crystal & symmetry & system & method & remark & result & expt. \\
\hline
CdHg$_4$Se$_3$Te$_2$ & Imm2 & -0.8% isotropic strain within the (001) plane & SOGGA & - & strain energy per atom 0.526 meV atom⁻¹; average in-plane stress (σ$_{xx}$ + σ$_{yy}$)/2 (tensile > 0) -0.327 GPa & - \\
InAlN2 & R-3m & at 3 GPa & DFT-r2SCAN & - & a-axis length 3.062 Å; lattice parameter c 15.22 Å; density 6.842 g/cm³; average nearest-neighbor distance 2.131 Å; min. Al–1NN distance 2.082 Å; longest Al bond length in the first coordination shell 2.082 Å & - \\
SnSiS$_2$Se$_2$ & C2 & lattice parameters set to GeSiS$_2$Se$_2$ values & GLLB-SC & - & computed minimum direct energy gap 3.078 eV & - \\
BeCdGe$_2$Sb$_4$ & I-4 & - & DFT-PBEsol & - & lowest zone-center optical phonon frequency (negative if imaginary) 46.81 1/cm & - \\
CsYIn$_2$Br$_6$ & R3 & - & PET-OMat-S (machine-learned potential) & - & heat of formation -1.55 eV per atom & - \\
Sc2GaAlN4 & P4/mmm & +1.2% biaxial strain in the (001) plane & rev-vdW-DF2 & - & computed band gap E$_g$ 0.39 eV & - \\
delafossite RhPdO$_2$ & - & - & PBEsol+DMFT & - & largest paramagnetic-state d-shell local moment at long times 0.111 μB; highest instantaneous on-site magnetic moment of the d electrons 1.032 μB; quasiparticle mass enhancement factor m*/m$_b$ 1.290 & - \\
TaIrAl & I4mm & - & SOGGA & - & average DOS within approximately ±0.2 eV of the Fermi level 0.602 states/eV per atom; mean magnitude of the group velocity on the Fermi surface 4.137 10⁵ m/s; free-carrier plasma energy averaged over all directions 4.581 eV; unscreened plasma energy in the basal plane 4.219 eV; intraband plasma frequency ω$_p$ (E ∥ c) 5.230 eV; orientationally averaged ρλ figure of merit 11.18 10⁻¹⁶ Ω m² & - \\
MgSO$_4$ & Pmn2$_1$ & - & r2SCANh & - & computed minimum direct energy gap 7.864 eV & - \\
LaPtAl$_4$Ge$_2$ & R-3m & lattice parameters set to LaNiAl$_4$Ge$_2$ values & DFT-PBEsol & without LO-TO splitting & top zone-centre optical mode 335 1/cm & - \\
IrAsTe & Pmn2$_1$ & +1% isotropic strain within the (100) plane & optB86b-vdW & - & strain energy per atom 3.180 meV atom⁻¹; average in-plane stress (σ$_{xx}$ + σ$_{yy}$)/2 (tensile > 0) 2.464 GPa & - \\
3R-WS$_2$ & R3m & +4.5% isotropic strain within the (0001) plane & rev-vdW-DF2 & doubtful: two programs disagree under rev-vdW-DF2 & c-axis lattice thermal conductivity at 300 K 3.635 W/m-K & unstrained WS2 (P63/mmc): thermal conductivity 2.9 W/(m K) (along c, 295 K, frequency-domain thermoreflectance) \\